First-principles data

cesium silver germanide Cs3AgGe4 (Pmmn, no. 59)
functional: HSE06 hybrid DFT
calculated band gap: 1.40 eV

lithium nickel zinc silicide Li6NiZn2Si3 (Imm2, no. 44), wavelength: 555, thickness: 10
functional: PBEsol, from the optical spectrum
plasma energy of the free electrons: 5.15 eV

CsSnCl3 (R3m)
functional: HSE06 hybrid DFT
calculated least direct gap: 1.70 eV
measured: CsSnCl3 (Pm-3m): optical gap 2.83 eV (at room temperature, by diffuse reflectance, on a powder)

fluorite-type H2Sc
functional: r2SCAN meta-GGA
formation energy: -0.75 eV per atom
measured: formation enthalpy -201 kJ/mol